Calculated properties

r2SCAN+rVV10 run on HfGeS3 [Pnma, No. 62] finished: mean atomic volume = 23.0 Å³ per atom
HSE06 run on olivine-type NaLuGeO4 finished: mean atomic volume = 13.5 Å³ per atom
HSE06 run on ordered InSb0.5P0.5 [I-42d, No. 122] finished: mean atomic volume = 30.0 Å³ per atom
r2SCAN run on Sr10MnRu4O20 [I4/mmm, No. 139] finished: mean atomic volume = 13.6 Å³ per atom
r2SCAN run on ordered Hf0.5Ti0.5B2 [P6/mmm, No. 191] finished: mean atomic volume = 9.2 Å³ per atom
r2SCAN+rVV10 run on Sc5SbTe4 [I4/m, No. 87] finished: mean atomic volume = 25.2 Å³ per atom
r2SCAN run on Sr3(BO3)2 [Pnnm] finished: mean atomic volume = 14.5 Å³ per atom; vs measured: Sr3(BO3)2 (R-3c): volume 13.48 Å³/atom (diffraction)
HSE06+D3 run on VSCl [Pmmn, No. 59] finished: mean atomic volume = 19.6 Å³ per atom
r2SCAN+U run on Ti7VSi8O28 [C2, No. 5] finished: mean atomic volume = 11.0 Å³ per atom
PBEsol run on Y3Pt [Pnma, No. 62] finished: mean atomic volume = 26.6 Å³ per atom
HSE06+D3 run on MgZn4O5 [P3m1] finished: mean atomic volume = 11.6 Å³ per atom
r2SCAN run on CuIr2O6 [P321, No. 150] finished: mean atomic volume = 10.1 Å³ per atom
r2SCAN run on Nb2InC MAX phase [P63/mmc] finished: mean atomic volume = 15.8 Å³ per atom
r2SCAN run on Bi16AuSc15S48 [R3, No. 146] finished: mean atomic volume = 24.0 Å³ per atom
r2SCAN run on bcc Ba finished: mean atomic volume = 65.0 Å³ per atom; vs measured: volume 63.44 Å³/atom (300 K, diffraction)
r2SCAN+rVV10 run on VCoB3 [Cmcm, No. 63] finished: mean atomic volume = 7.7 Å³ per atom; vs measured: volume 7.95 Å³/atom (diffraction)
r2SCAN+rVV10 run on spinel Lu2MgSe4 finished: mean atomic volume = 26.5 Å³ per atom
r2SCAN+rVV10 run on CoNb2O6 [P42/mnm, No. 136] finished: mean atomic volume = 11.3 Å³ per atom; vs measured: CoNb2O6 (Pbcn): volume 11.32 Å³/atom (diffraction)
r2SCAN run on ZrFe5Si3 [Pnma] finished: mean atomic volume = 12.9 Å³ per atom
r2SCAN+D4 run on TbBiSe3 [R3m, No. 160] finished: mean atomic volume = 28.9 Å³ per atom
r2SCAN+rVV10 run on CaNb2Ir2 [I4/mmm, No. 139] finished: mean atomic volume = 20.4 Å³ per atom
r2SCANh run on KAg7Cd16Ga8S32 [Cm, No. 8], spin polarization neglected finished: mean atomic volume = 23.7 Å³ per atom
r2SCAN run on Pb3Ti2O7 [I4/mmm] finished: mean atomic volume = 13.3 Å³ per atom
r2SCAN run on RbLaO2 [R-3m, No. 166] finished: mean atomic volume = 19.8 Å³ per atom; vs measured: volume 19.82 Å³/atom (diffraction)